First-principles data

crystal; symmetry; system; functional; remark; maximum zone-center phonon frequency (no LO-TO splitting) [1/cm]; measured
CuAuSn; F-43m; -; DFT-PBEsol; without LO-TO splitting; 189; -
L12 MnNi3; -; uniaxially strained by +2% along [001], zero transverse strain; hybrid DFT (HSE06); without LO-TO splitting; 281; -
Pt6SnPb5; R32; -1.5% biaxial strain in the (0001) plane; DFT (r2SCAN); without LO-TO splitting; 170; -
Ti2Si3C5; R3m; -; DFT-PBEsol; without LO-TO splitting; 839; -
barium hafnium oxide Ba6HfO8; Fm-3m; -; DFT-PBEsol; without LO-TO splitting; 547; -
Hf5Se; C2/m; on the lattice of Hf5Te; DFT (r2SCAN); without LO-TO splitting; 140; -
ZrTi2C; Cmmm; -; SevenNet-l3i5 (machine-learned potential); without LO-TO splitting; 678; -
strontium ruthenium oxide SrRu2O6; P-31m; -; optB88-vdW; "doubtful: the differences between the cells may be largely numerical noise or rounding; without LO-TO splitting"; 639; highest zone-centre phonon = 632.5 cm⁻¹ (layered hexagonal, Ru honeycomb, powder, 300 K, polarized Raman)
ZrRu2Si; Fm-3m; at 3 GPa; DFT (r2SCAN); without LO-TO splitting; 268; -
Sr2CdSi; Amm2; -; PET-OMAD-S (machine-learned potential); without LO-TO splitting; 231; -
La6AsP3Se2; C2; (100)-plane biaxial strain: +2.4%; PET-OMat-S (machine-learned potential); without LO-TO splitting; 242; -
L12 Al3Y; Pm-3m; -; PET-MAD-S 1.6 (machine-learned potential); without LO-TO splitting; 289; -
C2HgN2; I-42d; 2 GPa; HSE06+D3(BJ); without LO-TO splitting; 2329; C2HgN2 (I-42d) at ambient pressure: highest zone-centre phonon = 2194 cm⁻¹ (infrared spectroscopy)
Li3Ga; Fm-3m; at 3 GPa; DFT (LDA); without LO-TO splitting; 439; -
intermetallic YHfZn2; P4/mmm; -; DFT-PBEsol; without LO-TO splitting; 162; -
Zn4SSe2Te; Amm2; -; Stillinger-Weber (force field); without LO-TO splitting; 413; -
TaNb3AsBi3; Pmm2; +2.4% uniaxial strain along [010], other dimensions held; DFT (r2SCAN); without LO-TO splitting; 232; -
magnesium iron fluoride MgFeF6; R-3; (0001)-plane biaxial strain: +1.6%; PET-OMat-S (machine-learned potential); without LO-TO splitting; 526; -
GaAl2BN4; I-4; -; PET-MAD-S 1.6 (machine-learned potential); without LO-TO splitting; 802; -
indium gallium arsenide InGa6As7; I-4m2; -; GFN1-xTB (tight binding); without LO-TO splitting; 256; -
Hg2ZnSeTe2; Imm2; -1.2% strain applied along the [100] axis; SOGGA11; without LO-TO splitting; 171; -
intermetallic PtCuAl6; P4/mmm; -; DFT-PBEsol; without LO-TO splitting; 349; -
AlB2PAs2; Imm2; +3.6% uniaxial strain along [010]; DFT (r2SCAN); without LO-TO splitting; 651; -
cubic CaSiO3 perovskite; Pm-3m; -; rigid-ion Morse (force field); without LO-TO splitting; 829; -